DFT results

Task: estimate the WC result for ZrNiRh2 (Pmmm).
Answer: electronic density of states near the Fermi level (within about 0.4 eV) 0.983 states/eV per atom

Q: What does rev-vdW-DF2 give for TaNbReS6 (Cm)?
A: The electronic density of states near the Fermi level (within about 0.2 eV) is 0.295 states/eV per atom.

Task: estimate the PBEsol result for MgB4 (magnesium tetraboride) (Pnma) (+2.4% biaxial (100) strain at constant perpendicular cell length).
Answer: electron band mass 0.43 m₀

Task: estimate the r2SCAN result for Be2GeSiBi4 (I-4).
Answer: electronic density of states near the Fermi level (within about 0.2 eV) 0.024 states/eV per atom

Task: estimate the HSE06+D3 result for CF4 (C2/c).
Answer: volume per atom 13 Å³/atom
As measured, it has a volume of 13.28 Å³/atom (diffraction).

Q: What does PBEsol give for Mn2Fe3Ni2 (I4mm) (-1% (110) biaxial strain) (remark: doubtful)?
A: The volume per atom is 10 Å³/atom.

Task: estimate the LDA result for double perovskite Ba2CoMoO6.
Answer: electronic density of states near the Fermi level (within about 0.2 eV) 0.433 states/eV per atom, spin polarization near EF -89.33 % and max. atomic spin moment ms 2.574 μB
Measurements on Ba2CoMoO6 (Fm-3m) find an ordered moment of 2 μB (for Co, 4 K, neutron diffraction).

Q: What does LDA give for MgLa2NiIn (P4/mmm) (applied [110]–[001] shear of +4.5%)?
A: The electronic density of states near the Fermi level (within about 0.2 eV) is 0.809 states/eV per atom.

Task: estimate the HSE12 result for Y6SiC2I6 (C2/m).
Answer: theoretical E_gap 1.2 eV

Q: What does BLYP give for Pd3NiAu2 (P4/mmm) (ferromagnetic (110) planes stacked antiferromagnetically)?
A: The electronic density of states near the Fermi level (within about 0.4 eV) is 1.030 states/eV per atom and the max. atomic spin moment ms is 0.704 μB.

Task: estimate the PBEsol+SOC result for TiMn2Al (P4/mmm).
Answer: magnetic moment per atom 0.7 μB/atom

Q: What does r2SCAN give for Sr2PtNiO6 (R-3) (-1% biaxial strain in the (11-20) plane)?
A: The E_strain is 1.864 meV atom⁻¹ and the avg. in-plane stress (+ = tension) is -2.392 GPa.

Task: estimate the vdW-DF2 result for CrWP8 (C2) (remark: doubtful: it includes the strain energy of another functional's geometry).
Answer: ΔEf -0.1 eV per atom

Task: estimate the r2SCAN result for MnIr2Zn (R-3m).
Answer: magnetic moment per atom 0.0 μB/atom

Task: estimate the PBEsol result for anti-La2O3-type magnesium nitride (-3% (11-20) biaxial strain).
Answer: directionally averaged hole effective mass (harmonic mean) 0.428 m₀, E_strain 14.04 meV atom⁻¹ and avg. in-plane stress (+ = tension) -6.416 GPa

Task: estimate the r2SCAN result for CoNi4Si10 (C2/m) (-3% axial strain in the [001] direction).
Answer: volume per atom 13 Å³/atom